Calculated properties

formula, symmetry, case, theory, remark, result, experimental value
TiVC2, P4/mmm, on the lattice of TiNbC2, PW91, -, mean density of states in a window of roughly ±0.2 eV centred on E_F 0.521 states/eV per atom; mean Fermi velocity ⟨v_F⟩ 3.690 10⁵ m/s, -
NbTi3Si2Ge2, "Pmm2, #25", "biaxial ε_∥ = +1.6%, (001) plane", DFT (PBE), -, mean density of states in a window of roughly ±0.2 eV centred on E_F 0.539 states/eV per atom, -
Cu2CdSn, "P-6m2, #187", "biaxial ε_∥ = +2.4%, (11-20) plane", r2SCAN meta-GGA, -, mean density of states in a window of roughly ±0.2 eV centred on E_F 0.444 states/eV per atom; mean Fermi velocity ⟨v_F⟩ 9.805 10⁵ m/s, -
HfSi3C2Ge2, "Cm, #8", -, DFT-LDA, -, mean density of states in a window of roughly ±0.2 eV centred on E_F 0.128 states/eV per atom, -
Zn2PbSn, Pm, -, optB86b-vdW, -, mean density of states in a window of roughly ±0.2 eV centred on E_F 0.393 states/eV per atom; mean Fermi velocity ⟨v_F⟩ 11.29 10⁵ m/s, -
GaBAsSb, R3m, -, DFT (PBE), doubtful, mean density of states in a window of roughly ±0.2 eV centred on E_F 0.350 states/eV per atom, -
HfSiCSn, "P3m1, #156", -, MS2, -, mean density of states in a window of roughly ±0.2 eV centred on E_F 0.564 states/eV per atom; mean Fermi velocity ⟨v_F⟩ 2.863 10⁵ m/s, -
SrTaP2Br, "Ima2, #46", -, LAK, -, mean density of states in a window of roughly ±0.2 eV centred on E_F 0.208 states/eV per atom, -
ordered W0.5Mo0.5N, "P3m1, #156", "biaxial ε_∥ = +0.75%, (11-20) plane", DFT (PBEsol), -, mean density of states in a window of roughly ±0.2 eV centred on E_F 0.685 states/eV per atom, -
Cu2NI, C2, -, revTPSS, -, mean density of states in a window of roughly ±0.2 eV centred on E_F 0.673 states/eV per atom; mean Fermi velocity ⟨v_F⟩ 3.354 10⁵ m/s, -
beta-Co, -, -, r2SCAN meta-GGA, -, mean density of states in a window of roughly ±0.2 eV centred on E_F 0.646 states/eV per atom; mean Fermi velocity ⟨v_F⟩ 5.410 10⁵ m/s; electron spin polarization in an energy window around E_F -60.57 %; modulus of rigidity (Hill average) 108.6 GPa; E_Hill 278.5 GPa; c11 287.9 GPa, "Young's modulus 199.7 GPa (β (fcc), 298 K), C11 225 GPa (298 K); Co (P63/mmc): shear modulus 76.5 GPa"
PdTa2S5Se, -, "sheet, +3% uniaxial strain along a shortest lattice vector", RPBE, -, mean density of states in a window of roughly ±0.2 eV centred on E_F 0.149 states/eV per atom, -